DFT results

Within r²SCAN, orthorhombic CoNiSi (#62) is found to have a density of states within about 0.4 eV of the Fermi energy of 0.766 states/eV per atom.
orthorhombic ordered Zr0.5Ti0.5Si0.5Ge0.5 (#47) (m/n superlattice, m = 1, n = 1) was studied in WC, where its density of states within about 0.4 eV of the Fermi energy equals 0.582 states/eV per atom.
orthorhombic Ti3Sb (#63) was studied in PBEsol, where its density of states within about 0.4 eV of the Fermi energy equals 1.113 states/eV per atom.
hexagonal ordered AlSb0.5As0.5 (#187) (m/n superlattice, m = 3, n = 3) was studied in LDA, where its density of states within about 0.4 eV of the Fermi energy equals 0.345 states/eV per atom.
Within PBEsol, orthorhombic ordered TaAs0.5P0.5 (#44) (m/n superlattice, m = 1, n = 1) is found to have a density of states within about 0.4 eV of the Fermi energy of 0.197 states/eV per atom.
Within WC, orthorhombic ordered Zr0.5Ti0.5Si (#47) is found to have a density of states within about 0.4 eV of the Fermi energy of 0.573 states/eV per atom.
Within LDA, hexagonal Hf4AgHgN2 (#187) (m/n superlattice, m = 1, n = 1) is found to have a density of states within about 0.4 eV of the Fermi energy of 0.445 states/eV per atom.
monoclinic ordered Hf0.5Zr0.5Nb2N (#11) (m/n superlattice, m = 2, n = 2) was studied in r²SCAN, where its density of states within about 0.4 eV of the Fermi energy equals 0.758 states/eV per atom.
orthorhombic Ag2In (#63) was studied in HSE06, where its density of states within about 0.4 eV of the Fermi energy equals 0.243 states/eV per atom.
MnCoSi (P63/mmc) was studied in HSE06, where its density of states within about 0.4 eV of the Fermi energy equals 0.230 states/eV per atom, its spin polarization near the Fermi level equals 2.32 % and its maximum atom-resolved spin moment equals 3.652 Bohr magnetons. Experiment gives MnCoSi (Pnma) an ordered moment of 2.2 μB (for Mn, roughly, in the non-collinear state).
trigonal TaNbCrMoC2 (#156) (m/n superlattice, m = 2, n = 2) was studied in r²SCAN, where its density of states within about 0.4 eV of the Fermi energy equals 0.443 states/eV per atom.
tetragonal LaNbVSi2C (#123) (m/n superlattice, m = 2, n = 2) was studied in PBEsol, where its density of states within about 0.4 eV of the Fermi energy equals 0.597 states/eV per atom.